According to DFT-PBEsol, LiNbTeO₆ (R3) has a formation energy of -1.94 eV per atom. According to r²SCAN+rVV10, SnSTe (C2/m) (-0.8% biaxial strain in the (100) plane) has a lowest optical phonon at the zone centre (negative if imaginary) of 60.63 cm⁻¹. At the DFT-PBEsol level, ZrWNb₂N₄ (P3m1) shows a resistivity at 300 K of 75.3 μΩ cm. According to PET-OMat-S (machine-learned potential), Fe₂CoMn₃ (P2/m) (remark: not the ground state) has a volume of 10.9 Å³ per atom. According to vdW-DF-C09, W₂OF₈ (C2/m) has a density of states within about 0.4 eV of the Fermi level of 0.485 states/eV per atom. At the DFT-HSE06 level, ZrV₂N₃ (P4/nmm) (at the lattice parameters of ZrTi₂N₃) shows a density of states within about 0.4 eV of the Fermi level of 0.467 states/eV per atom. At the DFT-r2SCAN level, MgY2SiO6 (I4/m) shows a static dielectric constant of 25.7. At the DFT-r2SCAN level, In₆Sb₃Te₂Se (C2/m) shows a density of 6.818 g/cm³, a mean distance to the nearest neighbour of 2.977 Å, a lattice constant a of 13.51 Å, a lattice constant b of 6.116 Å, a lattice constant c of 8.601 Å and a β of the conventional cell of 107.9 °. At the DFT-PBEsol level, V₂MoCr (F-43m) shows a density of states within about 0.2 eV of the Fermi level of 0.880 states/eV per atom and a mean Fermi velocity of 4.959 10⁵ m/s. According to DFT-HSE06, NiGe (Pm-3m) has a volume of 12.6 Å³ per atom. In experiments on NiGe (Pnma), the volume is 13.40 Å³/atom (diffraction). According to MS0, TiVCo₂P₂ (P-4m2) has a volume of 13.0 Å³ per atom. According to BEEF-vdW, SrMgTiPt₂ (I-4m2) has a formation energy of -0.74 eV per atom. At the optB88-vdW level, TaNbCo₄Al₆ (I4/mmm) (under biaxial strain of +1% in the (100) plane) shows a calculated band gap of 0.00 eV. According to DFT-r2SCAN, LiLa₂CuO₂S₂ (P-4m2) has a static dielectric constant of 18.6. According to DFT (LDA), BaAu₂ (P6/mmm) (at the lattice parameters of BaCu₂) (remark: without LO-TO splitting) has a highest zone-center phonon frequency of 256 cm⁻¹. At the DFT-HSE06 level, V3Mo3Ge2 (R32) shows a volume of 13.9 Å³ per atom. At the DFT-HSE06 level, InGa₅ScP₇ (R3m) shows a calculated band gap of 1.66 eV. According to DFT (LDA), B2 CoAl (Pm-3m) (remark: without LO-TO splitting) has a highest zone-center phonon frequency of 351 cm⁻¹. According to optPBE-vdW, Ca₄TeSeF₄ (Cmmm) (under biaxial strain of +3% in the (001) plane) has a calculated smallest direct gap of 2.322 eV. According to BEEF-vdW, BaCu₃O₄ (Cmmm) (under uniaxial strain of +3% in the [001] direction) has a net magnetic moment of 0.09 μB per atom. According to M08-HX, Hg₄SSeTe₂ (P3m1) has a calculated smallest direct gap of 1.844 eV. At the PET-OMAD-S (machine-learned potential) level, NiCu₃Ag₂ (P-3m1) (under uniaxial strain of +2% in the [0001] direction) shows a volume of 13.2 Å³ per atom. At the AK13 level, CsRbAuP (P2₁/m) shows a mean electron effective mass of 0.49 electron masses. According to PET-MAD-S 1.6 (machine-learned potential), smithsonite (ZnCO₃) (at a pressure of 1.5 GPa) has a volume of 9.2 Å³ per atom. In experiments on ZnCO3 (R-3c) at ambient pressure, the volume is 9.39 Å³/atom (diffraction).